Simulation summary

Compound; Symmetry; Functional; Atomic volume [A^3/atom]; experiment
F4LiTl3; Cmm2, No. 35; r²SCAN+rVV10; 19.7; -
CaTl3; I4/mmm, No. 139; r2SCAN meta-GGA; 28.4; CaTl3 (Pm-3m): volume 27.54 Å³/atom (diffraction)
Cu2ZnZr2; P4/mbm, No. 127; DFT (PBEsol); 16.5; -
FeSTi; F-43m, No. 216; r2SCAN meta-GGA; 13.0; -
Cl6K4Mg; R-3c, No. 167; r2SCAN meta-GGA; 27.9; -
AsO6Sb3; P-1, No. 2; r²SCAN+rVV10; 16.6; -
NaZn2ScS4; P3m1; r2SCAN meta-GGA; 19.9; -
Br3InMg; Cmcm, No. 63; r²SCAN+rVV10; 28.1; Br3InMg (Pnma): volume 28.69 Å³/atom (diffraction)
BaBi2Mg2; P-3m1, No. 164; r²SCAN+rVV10; 33.8; volume 33.63 Å³/atom (diffraction)
NaCl-type barium selenide; -; r²SCAN+rVV10; 36.1; volume 35.94 Å³/atom (diffraction)
Mg2Ru2BeB; F222; r2SCAN meta-GGA; 13.8; -
sodium peroxide (Na2O2); P63/mmc, No. 194; r²SCAN+rVV10; 12.0; Na2O2 (P-62m): volume 12.40 Å³/atom (diffraction)
BiCl2LaO2; Pmma, No. 51; r2SCAN meta-GGA; 19.4; -
CuKSr2; P-3m1, No. 164; DFT (PBEsol); 44.3; -
LiMg2; I4/mmm; r2SCAN meta-GGA; 20.8; -
AlCaSi; P-6m2, No. 187; r2SCAN meta-GGA; 22.3; -
TiGeSi; Cmcm; r2SCAN meta-GGA; 15.1; -
F6Mg2NaRb; P4mm, No. 99; r2SCAN meta-GGA; 12.7; -
NaLiZnBr4; I-4; r²SCAN+rVV10; 27.1; -
antimony phosphate (SbPO4); P21/m, No. 11; r²SCAN+rVV10; 13.4; -
MnNbSi; P-62m, No. 189; r2SCAN meta-GGA; 14.4; volume 14.07 Å³/atom (diffraction)
B2CCo2Sc; I4/mmm, No. 139; r2SCAN meta-GGA; 9.9; -
BaInGa3; I4mm; r2SCAN meta-GGA; 24.5; -
Co3Ge2Sn; P6/mmm, No. 191; r2SCAN meta-GGA; 14.3; -
tetragonal IrV; -; r2SCAN meta-GGA; 13.7; volume 13.79 Å³/atom (diffraction)
niobium oxide dibromide (NbOBr2); C2, No. 5; r²SCAN+rVV10; 22.8; -
LiRhInAl; F-43m; r2SCAN meta-GGA; 15.2; -
F3SbSeSn; P1, No. 1; r2SCAN meta-GGA; 21.7; -
NbMo2Ga; P42/mmc; r²SCAN+rVV10; 15.6; -
bismuth tungstate (Bi2WO6); Fmm2, No. 42; HSE06 hybrid DFT; 14.2; Bi2WO6 (Pca21): volume 13.53 Å³/atom (296 K, diffraction)
BiBrO2Sr; Cmcm, No. 63; HSE06 hybrid DFT; 21.4; volume 20.88 Å³/atom (diffraction)
Rb2PbF6; P31c; r2SCAN meta-GGA; 18.2; -